Computed values

* ordered BiAsSe0.5TeS1.5, two-dimensional (2D) nanosheet: PBE0@PBE calculated min. direct gap 1.877 eV
* rhombohedral graphite (carbon), starting from R-3m structure 2: rev-vdW-DF2 mean atomic volume 8.7 Å³ per atom [experiment: volume = 8.74 Å³/atom (diffraction)]